DFT results

Q: What does WC give for BaLuAuS2Te (Cmcm) (remark: doubtful: it includes the strain energy of another functional's geometry)?
A: The ΔHf is -1.46 eV per atom.

Q: What does r²SCAN give for cubic Ca6SnSiNF (No. 216)?
A: The bulk elastic modulus is 53 GPa.

Task: estimate the mBJ result for In3PAsSb (Pm).
Answer: computed minimum direct energy gap 0.221 eV

Task: estimate the HSE12s result for Hf3SSe3Te2 (Cm).
Answer: computed minimum direct energy gap 0.676 eV

Q: What does PET-OMat-S (machine-learned potential) give for Ce2YMn4Sn4 (Immm)?
A: The lowest optical-branch frequency at the BZ center (negative for an imaginary mode) is 38.46 cm⁻¹.

Q: What does GGA-PBEsol give for cubic Ru2FeAl (No. 225) (UUDD spin arrangement) (remark: doubtful)?
A: The ΔE vs. the FM-start solution is 83.11 meV per Fe atom.

Task: estimate the HSE result for orthorhombic Mn4Pt2ZnCu (No. 21).
Answer: ΔHf -0.53 eV per atom

As measured, CdTiO3 (Pnma) has a band gap of 2.8 eV (powder, diffuse reflectance).
Q: What does PBEsol+U give for orthorhombic CdTiO3 (No. 62)?
A: The computed minimum direct energy gap is 2.582 eV.

Q: What does HSE give for monoclinic Cd3MgS2Te2 (No. 6)?
A: The average volume per atom is 29.6 Å3/atom.

As measured, unstrained Mn3Sn (hexagonal kagome, antiferromagnetic, P63/mmc) has a bulk modulus of 64.5 GPa (single crystal, 300 K, resonant ultrasound spectroscopy).
Task: estimate the HSE result for cubic Mn3Sn (No. 223) (using the V3Sn cell parameters).
Answer: bulk elastic modulus 158 GPa

Task: estimate the r²SCAN result for trigonal Pt2AuTe6 (No. 162).
Answer: ΔHf -0.30 eV per atom

Q: What does r²SCAN give for orthorhombic La5Bi4Sb (No. 71)?
A: The electronic density of states near the Fermi level (within about 0.2 eV) is 0.076 states/eV per atom.

Task: estimate the GGA-PBEsol result for tetragonal ordered Sn0.125Si0.875 (No. 121) (using the GeSi7 cell parameters).
Answer: lowest optical-branch frequency at the BZ center (negative for an imaginary mode) 86.45 cm⁻¹

Q: What does PET-OMat-S (machine-learned potential) give for rhombohedral IrRhNi2Al4 (No. 166)?
A: The ΔHf is -0.80 eV per atom.

Q: What does HSE give for cubic Hf3NbAl12 (No. 229)?
A: The electronic density of states near the Fermi level (within about 0.4 eV) is 0.415 states/eV per atom.

Task: estimate the GGA-PBEsol result for tetragonal Tl2MgH4 (No. 139).
Answer: electronic density of states near the Fermi level (within about 0.2 eV) 0.063 states/eV per atom

Task: estimate the r²SCAN result for CaAuHg3 (I4mm).
Answer: average volume per atom 24.8 Å3/atom

Q: What does r²SCAN give for tetragonal YNbS4 (No. 88)?
A: The average volume per atom is 22.9 Å3/atom.

Q: What does rVV10 give for triclinic C31H27NO (No. 1) (-1.2% (100) biaxial strain)?
A: The computed Eg is 1.95 eV.

Q: What does PET-OMAD-S (machine-learned potential) give for NbCu3Al (Cmcm) (-1.5% uniaxial strain along [001])?
A: The average volume per atom is 13.3 Å3/atom.

Q: What does r²SCAN give for rhombohedral MgSn2P2 (No. 166)?
A: The ΔHf is -0.25 eV per atom.

Task: estimate the GGA-PBEsol result for tetragonal Mn2Fe2PtNi3 (No. 107).
Answer: ΔHf -0.04 eV per atom

Task: estimate the DFT-LDA result for LiHfRhSn (F-43m) (remark: doubtful).
Answer: direction-averaged hole mass mh (harmonic mean) 0.656 m_0

Task: estimate the GGA-PBEsol result for orthorhombic Ti3FeO6 (No. 36).
Answer: maximum atom-resolved spin moment 2.876 μB

Task: estimate the OFR2 result for MnPt2Sn (Fm-3m).
Answer: net magnetic moment μ 1.04 μ_B/atom

Task: estimate the optB86b-vdW result for Nb3Cr2Mo4 (P-3m1) (remark: doubtful).
Answer: electronic density of states near the Fermi level (within about 0.2 eV) 0.642 states/eV per atom

Task: estimate the HSE06+D3 result for triclinic C4H5BrN2O (No. 2) (-3% equibiaxial strain in (001), other strain components zero).
Answer: computed Eg 5.10 eV

Q: What does WC give for Ba2SrHf3O9 (P4/mmm)?
A: The computed Eg is 3.63 eV.

Q: What does PBEsol+SOC give for trigonal Nb3TiC2Sn2 (No. 156)?
A: The electronic density of states near the Fermi level (within about 0.2 eV) is 0.497 states/eV per atom.

Experiment gives BaTiO3 (R3m) a = 5.656, c = 6.951 Å (rhombohedral, hexagonal axes). Experiment gives BaTiO3 (perovskite, P4mm) a density of 6 g/cm³ (approximate).
Q: What does r²SCAN give for rhombohedral BaTiO3?
A: The lattice constant a is 5.677 Å, the cell parameter along the c axis is 6.980 Å, the ρ is 5.962 g cm⁻³ and the mean nearest-neighbour (NN) spacing is 2.068 Å.

Q: What does r²SCAN give for monoclinic Sr2VO3 (No. 12) (remark: doubtful)?
A: The maximum atom-resolved spin moment is 2.179 μB.

Q: What does r²SCAN give for tetragonal Au4ZrS4 (No. 121)?
A: The lowest photon energy hν with α ≥ 10 μm⁻¹ is 1.983 eV, the reflectance at 589 nm is 33.87 %, the refractive index at a wavelength of 589 nm is 3.647, the imaginary refractive index (589 nm) is 0.681, the refractive index at a wavelength of 193 nm is 2.094 and the imaginary refractive index (193 nm) is 1.395.